Task: estimate the PBEsol result for the (110) Hf3ZrRh2 surface (P4/mmm) (4.6-Å-thick slab).
Answer: work function 3.97 eV

Q: What does PBEsol give for HfTiMoCo (F-43m)?
A: The density of states within about 0.2 eV of the Fermi level is 0.944 states/eV per atom, the mean Fermi velocity is 2.947 10⁵ m/s, the shear modulus (Hill average) is 77.54 GPa, the Young's modulus (Hill average) is 203.4 GPa, the elastic constant C11 is 321.9 GPa and the elastic constant C12 is 108.7 GPa.

Q: What does r²SCAN+rVV10 give for the Bi_Cu defect in CuCr2Te4 (I4_1/amd) (1/4 substitution) (remark: doubtful: it includes the strain energy of another functional's geometry)?
A: The substitution energy is 1.20 eV.

Task: estimate the HISS+SOC result for a (100)-oriented slab of CoGe2 (t ≈ 7 Å, outermost Co atoms replaced with Ir).
Answer: density of states within about 0.2 eV of the Fermi level 0.336 states/eV per atom

Q: What does PET-OMat-S (machine-learned potential) give for Cr4AgZnSe8 (F-43m)?
A: The volume is 21.6 Å³/atom.

Task: estimate the r2SCAN result for the (010) GeSiC surface (Cm) (8.3-Å-thick slab) (remark: doubtful: the cell may not be fully relaxed).
Answer: work function 4.51 eV

Task: estimate the HSE06 result for HfIrRhSn (I-4m2).
Answer: energy of formation -0.94 eV/atom

Task: estimate the PBEsol+DMFT result for Ru substituting for Ga in zinc-blende GaSb (F-43m) (1 in 16).
Answer: largest lasting moment of a d shell in the paramagnet 0.327 μB and largest instantaneous moment of a d shell 1.426 μB

Task: estimate the r2SCAN result for Ga3Al5Sb8 (R3m).
Answer: calculated widest gap near the Fermi level 0.880 eV and calculated gap between filled and empty levels 0.880 eV

Q: What does PBEsol give for the neutral Sb_Ga defect (next to 1 In, 1 P and 2 Sb) in In3Ga3P4Sb2 (P1) (supercell of 36 atoms)?
A: The density of states within about 0.4 eV of the Fermi level is 0.137 states/eV per atom.

Task: estimate the PBEsol result for Pd3Ag4 (Immm).
Answer: density of states within about 0.2 eV of the Fermi level 0.364 states/eV per atom, shear modulus (Hill average) 49.61 GPa, Young's modulus (Hill average) 134.2 GPa, Poisson's ratio (Hill average) 0.353, longitudinal speed of sound in a polycrystal 4.378 km/s and transverse speed of sound in a polycrystal 2.088 km/s

Task: estimate the optPBE-vdW result for the Rh_Ta defect in α-Ta2C (P-3m1) (1/18 substitution).
Answer: density of states within about 0.4 eV of the Fermi level 0.351 states/eV per atom

Q: What does r2SCAN give for a (010) film of Sc6SiSe5 (about 12 Å thick ({110} on the underlying cubic axes), with Y for the outermost Sc)?
A: The density of states within about 0.2 eV of the Fermi level is 0.532 states/eV per atom.

Q: What does PBEsol give for the Ga_Cd defect (site 2 of 2) in Cd2HgSe3 (R3) (1/8 substitution)?
A: The calculated gap between filled and empty levels is 0.000 eV.

Q: What does SCAN give for the (001) Al2GeO5 surface (Cmcm) (4.7-Å-thick slab)?
A: The ionization energy is 5.93 eV.

Q: What does r²SCAN+rVV10+SOC give for HfPdSi (P-62m) (remark: doubtful: it includes the strain energy of another functional's geometry)?
A: The energy of formation is -0.95 eV/atom.

Q: What does r2SCAN give for the In_Co defect in Co2ZrSi2 (I4/mmm) (25% In-doped)?
A: The lattice constant a is 3.765 Å, the lattice constant c is 10.23 Å, the mean distance from the doped site to its 4 nearest neighbours is 2.504 Å and the change in volume per atom is 9.217 %.

Task: estimate the HSE06 result for the Co_Cu defect in CaCuAs (P31m) (1/9 substitution).
Answer: calculated gap between filled and empty levels 0.036 eV, net spin moment of the cell 2 μB and largest spin moment on one atom 1.929 μB

Q: What does r2SCAN give for the (101) PdAuIn4 surface (P4/mmm) (14.9-Å-thick slab)?
A: The mean distance to the nearest neighbour is 2.771 Å, the distance between the film's outermost nuclei is 13.09 Å and the shortest distance between two atoms is 2.733 Å.

Q: What does PBEsol give for V2GeO6 (C2/m)?
A: The bulk modulus is 136 GPa.

Task: estimate the SevenNet-l3i5 (machine-learned potential) result for the (100) Mo2N surface (Pmmn) (5.7-Å-thick slab).
Answer: surface energy 1.94 J/m2

Q: What does MS2 give for the As_Ge defect in Si4C3Ge (Amm2) (1/4 substitution)?
A: The density of states within about 0.4 eV of the Fermi level is 0.101 states/eV per atom.

Task: estimate the r2SCAN result for LaCoC (P4_2/mmc).
Answer: lattice constant a 3.646 Å and lattice constant c 7.745 Å

When bulk Ti3GaO (Cmcm) is measured, the band gap is 0 eV (metallic, no gap).
Q: What does SG4 give for the (110) Ti3GaO surface (Cmcm) (8.9-Å-thick slab)?
A: The calculated band gap is 0.00 eV.

Q: What does PBEsol give for the Cl_S defect in KLiS (P6_3/mmc) (1/8 substitution) (remark: doubtful)?
A: The net spin moment of the cell is 0.110 μB and the largest spin moment on one atom is 0.004 μB.

Task: estimate the HSE06 result for the (11-20) TiTaW surface (P3m1) (6.8-Å-thick slab).
Answer: density of states within about 0.2 eV of the Fermi level 0.898 states/eV per atom

Q: What does r2SCAN give for the neutral V_Mg defect in MgRh4Zn2In (P4/mmm) (supercell of 32 atoms) (remark: doubtful)?
A: The density of states within about 0.4 eV of the Fermi level is 0.599 states/eV per atom.

Q: What does r2SCAN give for Rh2Pt (P-3m1)?
A: The lattice constant a is 2.723 Å, the lattice constant c is 6.663 Å, the density is 15.56 g/cm³, the mean distance to the nearest neighbour is 2.671 Å and the shortest distance between two atoms is 2.645 Å.

Task: estimate the HISS result for the La_Sr defect (site 2 of 2) in Sr3Cu4As4 (P-3m1) (1/9 substitution).
Answer: density of states within about 0.4 eV of the Fermi level 0.285 states/eV per atom

Task: estimate the optB88-vdW result for the (11-20) surface of YRhAl4Ge2 (R-3m) (10.2 Å film) (remark: doubtful).
Answer: density of states within about 0.2 eV of the Fermi level 0.335 states/eV per atom

Task: estimate the SCAN+rVV10 result for the (11-20) Ni3Ag3Sn2 surface (R-3m) (10.9-Å-thick slab).
Answer: work function 4.69 eV

Q: What does r2SCAN give for Sb substituting for P (6-fold site) in SrHfP2 (R3m) (1 in 14)?
A: The density of states within about 0.4 eV of the Fermi level is 0.144 states/eV per atom.